DFT results

We ran GFN1-xTB (tight binding) on ZrSi$_5$N$_8$ (F$\bar{4}$3m, no. 216) and found that its calculated band gap is 2.05 eV.
We ran HSE on LuZrSbO$_6$ (P312, no. 149) (with the lattice vectors of LaZrSbO$_6$) and found that its calculated band gap is 4.45 eV.
As measured, unstrained KCu4S3 (P4/mmm) has a band gap of 0 eV (metallic, no gap). We ran HSE on KCu$_4$S$_3$ (P4/mmm, no. 123) (+2% (001) biaxial strain, out-of-plane dimension fixed) and found that its calculated band gap is 0.00 eV.
We ran LDA on Co$_3$Pt$_2$PdNi$_2$ (Pmmm, no. 47) (+2.4% uniaxial strain parallel to [001]) and found that its calculated band gap is 0.00 eV.
When BSb (P4$_2$/mnm, no. 136) (under +2.4% shear between [110] and [001]) is calculated with SOGGA11-X, the calculated band gap is 2.76 eV.
We ran revM06 on BaLa2FeS5 (I4/mcm) (spins alternating (101) planes) and found that its calculated band gap is 4.02 eV.
When Zn7CuO8 (P4/mmm) (+2% biaxial strain in the (110) plane, other dimensions held) is calculated with GGA-PBEsol, the calculated band gap is 0.00 eV.
We ran HSE on TiCr2AlC2 (P63/mmc) (+2% uniaxial strain along [0001]) and found that its calculated band gap is 0.00 eV.
When MgHg$_5$SeTe$_5$ (P3m1, no. 156) (-1.5% uniaxial strain parallel to [1$\bar{1}$00]) is calculated with LDA, the calculated band gap is 0.00 eV.
When unstrained Bi2O3 (α, monoclinic, P21/c) is measured, the band gap is 2.8 eV. When ε-Bi$_2$O$_3$ ([100] axis strained by +2%, remaining dimensions unchanged) is calculated with r²SCAN, the calculated band gap is 2.64 eV.
We ran LDA on RuPt$_4$NiAl$_4$ (Amm2, no. 38) and found that its calculated band gap is 0.00 eV.
When BaSbAs$_2$ (C2/m, no. 12) (under +6.75% shear between [010] and [100]) is calculated with GGA-PBEsol, the calculated band gap is 0.00 eV.
We ran r²SCAN on Zn5S2Se2Te (P-1) and found that its calculated band gap is 0.00 eV.
When C$_6$Br$_4$O$_6$Ru$_2$ (C2/m, no. 12) is calculated with PBE0, the calculated band gap is 4.29 eV.
We ran vdW-DF-cx on Pd$_4$Ni$_3$Sn$_2$ (C2/m, no. 12) and found that its calculated band gap is 0.00 eV.
Experiment gives unstrained ZnS (zincblende, F-43m) a band gap of 3.66 eV (300 K, direct). When ZnS (P3m1) (-1% biaxial strain in the (10-10) plane) is calculated with GW (G₀W₀@r2SCAN) (remark: doubtful: the k-mesh, or the interpolation on it, may be too coarse), the calculated band gap is 3.57 eV.